crystal & symmetry & system & theory & remark & result & experiment \\
\hline
Lu$_4$Cu$_4$O$_4$SSe$_3$ & P4mm, tetragonal & - & DD-RSH-CAM+SOC & - & theoretical lowest direct bandgap 2.893 eV & - \\
AgNCO & Cmcm, orthorhombic & - & HSE06+D3 & doubtful: it relaxed to a cell whose proportions differ from the given one's by over 8% & theoretical lowest direct bandgap 3.763 eV & - \\
germanium selenide (GeSe) & P3m1, trigonal & - & SCAN+rVV10 & - & theoretical lowest direct bandgap 1.103 eV & GeSe (Pnma): smallest direct gap 1.15 eV (single crystal, room-temperature absorption) \\
LiGaSSe & Cm & - & HSE06+D3(BJ) & - & theoretical lowest direct bandgap 1.724 eV & - \\
ZrSn$_2$S$_4$Se$_2$ & P3m1, trigonal & under an applied pressure of 1 GPa & LDA & - & theoretical lowest direct bandgap 1.072 eV & - \\
Mg$_2$CdHgSe$_4$ & Pm, monoclinic & +1.5% biaxial strain in (100), no Poisson relaxation & HSE06 & - & theoretical lowest direct bandgap 1.708 eV & - \\
InAlPSb & Pmm2 & - & revTPSS & - & theoretical lowest direct bandgap 0.386 eV & - \\
CuAg2C3N3S3 & Cm & +3.6% biaxial strain in the (001) plane, other dimensions held & HSE06 & - & theoretical lowest direct bandgap 3.505 eV; E$_{strained}$ − E$_{unstrained}$ 7.762 meV atom⁻¹; average in-plane stress (σ$_{xx}$ + σ$_{yy}$)/2 (tensile > 0) 1.451 GPa & - \\
ordered Sn$_{0.75}$Ge$_{0.25}$O$_2$ & Pmmm, orthorhombic & - & HSE06 & - & theoretical lowest direct bandgap 2.718 eV & - \\
Mg2ZnHg3Se3Te3 & Cm & - & HISS & - & theoretical lowest direct bandgap 1.182 eV & - \\
LiLuC & F-43m, cubic & - & SCAN & - & theoretical lowest direct bandgap 1.058 eV & - \\
Na$_2$TaBiO$_6$ & R3, rhombohedral & +1.6% (0001) biaxial strain & WC & - & theoretical lowest direct bandgap 1.635 eV & - \\
MgZnSe2 & Pmma & - & DD-r²SCANH & - & theoretical lowest direct bandgap 3.148 eV & - \\
ordered WSe$_{1.5}$Te$_{0.5}$ & P3m1, trigonal & +3% biaxial strain in (0001), no Poisson relaxation & GW (G₀W₀@PBEsol) & - & theoretical lowest direct bandgap 1.155 eV & - \\
cotunnite-type calcium fluoride & - & - & optB88-vdW & - & theoretical lowest direct bandgap 7.704 eV & CaF2 (fluorite, Fm-3m): smallest direct gap 11.7 eV (single crystal, Γ15-Γ1 interband transition, above exciton peak, reflection spectra) \\
InGa$_2$Al$_2$As$_5$ & I-4m2, tetragonal & uniaxial strain ∥ [110]: -3% & HSE06 & - & theoretical lowest direct bandgap 1.378 eV; E$_{strained}$ − E$_{unstrained}$ 5.017 meV atom⁻¹; uniaxial stress (+ tensile, − compressive) -2.158 GPa & - \\
TiSi$_2$C$_3$ & P6$_3$mc, hexagonal & - & HSE06 & - & theoretical lowest direct bandgap 2.325 eV & - \\
AlPbO3 & P-31m & - & MS-PBEl & - & theoretical lowest direct bandgap 0.250 eV & - \\
KHI$_2$ & I4/mcm, tetragonal & +1.5% (001) biaxial strain & r²SCAN+D3(BJ)-ATM & - & theoretical lowest direct bandgap 4.370 eV & - \\
Ag2MgHgF6 & R-3 & - & GW (G₀W₀@PBEsol) & - & theoretical lowest direct bandgap 3.395 eV & - \\
GaBNP & Pmc2$_1$, orthorhombic & uniaxial strain ∥ [100]: -1.2% & HSEsol & - & theoretical lowest direct bandgap 1.434 eV & - \\
Na2Li2SrP2 & R-3m & - & DD-RSH-CAM+SOC & - & theoretical lowest direct bandgap 2.098 eV & - \\
BeHg$_2$Zn$_2$Se$_5$ & I-4m2, tetragonal & - & HSE03 & - & theoretical lowest direct bandgap 1.194 eV & - \\
CaGeCl$_4$ & C2/m, monoclinic & - & vdW-DF2 & - & theoretical lowest direct bandgap 3.207 eV & - \\
TiSiC$_2$ & R3m, rhombohedral & -1% (0001) biaxial strain & HISS & - & theoretical lowest direct bandgap 2.251 eV; E$_{strained}$ − E$_{unstrained}$ 3.395 meV atom⁻¹; average in-plane stress (σ$_{xx}$ + σ$_{yy}$)/2 (tensile > 0) -4.827 GPa & - \\
Sr$_2$AlO$_3$H & I4mm, tetragonal & +3% biaxial strain in (110), no Poisson relaxation & HISS+SOC & - & theoretical lowest direct bandgap 6.481 eV & - \\
vanadium pentoxide (V$_2$O$_5$) & Fdd2, orthorhombic & - & HSE06 & - & theoretical lowest direct bandgap 4.384 eV & V2O5 (Pmmn): smallest direct gap 2.3 eV (powder, diffuse reflectance) \\
BaCaHf2O6 & Imm2 & - & evGW0@r²SCAN & - & theoretical lowest direct bandgap 6.144 eV & - \\
RbNaS & P-6m2, hexagonal & - & r²SCANh & - & theoretical lowest direct bandgap 2.916 eV & - \\
RbScMgBr$_6$ & P312, trigonal & - & r2SCAN & - & theoretical lowest direct bandgap 3.755 eV & - \\
ordered In$_{0.75}$Al$_{0.25}$As & I-42m, tetragonal & - & HSE06 & - & theoretical lowest direct bandgap 0.951 eV & - \\
KGeSb & P63mc & - & MS2 & - & theoretical lowest direct bandgap 0.718 eV & - \\